Compound & Symmetry & System & Theory & Remark & Result & experimental value \\
\hline
potassium sodium aluminum phosphide K$_2$NaAlP$_2$ & Ibam & point defect $\mathrm{Ba_{K}}$, on 1 of 8 sublattice sites & HSE06 & doubtful: the moment doesn't fit the electron count, so bands are partly filled on this k-mesh & theoretical widest gap near the Fermi level 1.957 eV; theoretical gap between filled and empty levels 0.000 eV; net spin moment of the cell 0.750 μB; largest spin moment on one atom 0.042 μB & - \\
InGa2P3 & Pm & - & B3LYP & - & theoretical widest gap near the Fermi level 2.203 eV; theoretical gap between filled and empty levels 2.203 eV & - \\
ordered Cs$_{0.5}$K$_{0.5}$ClF & I4mm & neutral point defect $\mathrm{V_{Cl}}$ (5-fold site), 30-atom host supercell & HISS & doubtful & theoretical widest gap near the Fermi level 4.017 eV & - \\
Ba$_3$SeO$_6$ & R$\bar{3}$ & neutral point defect $\mathrm{V_{O}}$, 30-atom host supercell & HSE06 & - & theoretical widest gap near the Fermi level 3.310 eV; theoretical gap between filled and empty levels 3.310 eV & - \\
rhombohedral LiNbO$_3$ & R3c & point defect $\mathrm{Sb_{Li}}$, on 1 of 8 sublattice sites & PBE0-1/3 & doubtful: the moment doesn't fit the electron count, so bands are partly filled on this k-mesh & theoretical widest gap near the Fermi level 2.865 eV; theoretical gap between filled and empty levels 0.000 eV; net spin moment of the cell 0.750 μB; largest spin moment on one atom 0.179 μB & undoped LiNbO3 (R3c): band gap 4.0 eV (approximate) \\
Al4PAsSb2 & Amm2 & Se substituting for P, 1 in 4 & HSE06 & - & theoretical widest gap near the Fermi level 0.952 eV; theoretical gap between filled and empty levels 0.000 eV & - \\
alpha-NbO2 & I41/a & - & DD-RSH-CAM & - & theoretical widest gap near the Fermi level 1.583 eV; theoretical gap between filled and empty levels 1.583 eV & band gap 0.88 eV \\
α-Si$_3$N$_4$ & - & point defect $\mathrm{Mn_{Si}}$ (site 1 of 2), on 1 of 24 sublattice sites & HSE06 & - & theoretical widest gap near the Fermi level 1.983 eV; theoretical gap between filled and empty levels 1.983 eV; net spin moment of the cell 3 μB; largest spin moment on one atom 2.632 μB & undoped Si3N4 (P31c): optical gap 5.6 eV (powder, diffuse reflectance edge) \\
scheelite-type YVO4 & I41/a & - & mBEEF & - & theoretical widest gap near the Fermi level 3.249 eV; theoretical gap between filled and empty levels 3.249 eV & YVO4 (I41/amd): band gap 3.8 eV \\
lithium strontium niobium oxide LiSr$_3$NbO$_6$ & R$\bar{3}$c & point defect $\mathrm{Pt_{Li}}$, on 1 of 4 sublattice sites & GW (G0W0@r²SCAN) & - & theoretical widest gap near the Fermi level 2.758 eV; theoretical gap between filled and empty levels 2.758 eV & - \\
Mg$_2$SiO$_4$ & Cmc2$_1$ & point defect $\mathrm{Pt_{Si}}$, on 1 of 10 sublattice sites & GW (G0W0@r²SCAN) & - & theoretical widest gap near the Fermi level 5.340 eV; theoretical gap between filled and empty levels 5.340 eV & undoped Mg2SiO4 (forsterite, Pnma): band gap 8.7 eV (300 K, normal-incidence specular reflectance) \\
magnesium silver indium telluride Mg$_2$AgInTe$_4$ & I$\bar{4}$2m & - & r²SCAN0+SOC & - & theoretical widest gap near the Fermi level 2.656 eV; theoretical gap between filled and empty levels 2.656 eV & - \\
orthorhombic LaTaO$_4$ & - & - & HSE06 & - & theoretical widest gap near the Fermi level 4.908 eV; theoretical gap between filled and empty levels 4.908 eV & - \\
YSeF & Pnma & - & HSE06 & - & theoretical widest gap near the Fermi level 3.383 eV; theoretical gap between filled and empty levels 3.383 eV & - \\
ordered Cd$_{0.25}$Zn$_{0.75}$S$_{0.75}$Se$_{0.25}$ & Pmm2 & point defect $\mathrm{As_{Se}}$, on 1 of 4 sublattice sites & HSE06 & - & theoretical widest gap near the Fermi level 1.874 eV; theoretical gap between filled and empty levels 0.000 eV & - \\
tetragonal LaVO$_4$ & - & point defect $\mathrm{K_{La}}$, on 1 of 6 sublattice sites & r²SCAN0 & - & theoretical widest gap near the Fermi level 3.051 eV; theoretical gap between filled and empty levels 2.369 eV & undoped LaVO4 (monoclinic monazite, P21/c): band gap 3.5 eV (powder) \\
zincblende MgSe & F$\bar{4}$3m & - & LAK & - & theoretical widest gap near the Fermi level 3.761 eV; theoretical gap between filled and empty levels 3.761 eV & band gap 4.05 eV (zinc blende, 300 K) \\
sodium cobalt oxide Na$_3$CoO$_2$ & P4$_2$/mnm & point defect $\mathrm{Mg_{Na}}$ (11-fold site), on 1 of 24 sublattice sites & GW (G0W0@r²SCAN) & doubtful & theoretical widest gap near the Fermi level 1.013 eV; theoretical gap between filled and empty levels 1.013 eV & - \\
Mo2S3Se & Pmc21 & neutral Se-on-S antisite (site 2 of 3), 24-atom cell & GW (G0W0@r²SCAN) & - & theoretical widest gap near the Fermi level 1.316 eV; theoretical gap between filled and empty levels 1.316 eV & Mo2S3Se (alloy, P63/mmc): optical gap 1.79 eV (1 layer, photoluminescence) \\
ordered Sr$_{0.5}$Ca$_{0.5}$TiN$_2$ & P4mm & point defect $\mathrm{S_{N}}$ (site 3 of 3), on 1 of 16 sublattice sites & vdW-DF-cx & - & theoretical widest gap near the Fermi level 0.987 eV; theoretical gap between filled and empty levels 0.000 eV & - \\
zirconium ruthenium iodide ZrRuI$_6$ & P31m & neutral point defect $\mathrm{Ru_{i}}$, 24-atom host supercell & HSE06 & - & theoretical widest gap near the Fermi level 1.500 eV; theoretical gap between filled and empty levels 1.500 eV & - \\
silver iodide AgI & P6$_3$mc & neutral point defect $\mathrm{V_{I}}$ (site 2 of 2), 32-atom host supercell & DSH & doubtful & theoretical widest gap near the Fermi level 1.086 eV; net spin moment of the cell 0.500 μB; largest spin moment on one atom 0.069 μB & undoped AgI (phase not stated): band gap 2.8 eV (direct) \\
iron zirconium bromide FeZrBr$_6$ & C2/m & point defect $\mathrm{Cr_{Fe}}$, on 1 of 4 sublattice sites & HSE06 & - & theoretical widest gap near the Fermi level 1.480 eV; theoretical gap between filled and empty levels 0.904 eV; net spin moment of the cell 0.000 μB; largest spin moment on one atom 3.703 μB & - \\
scheelite-type BaWO$_4$ & - & point defect $\mathrm{Ge_{W}}$, on 1 of 4 sublattice sites & r²SCAN0 & - & theoretical widest gap near the Fermi level 3.476 eV; theoretical gap between filled and empty levels 3.155 eV; net spin moment of the cell 2 μB; largest spin moment on one atom 0.701 μB & - \\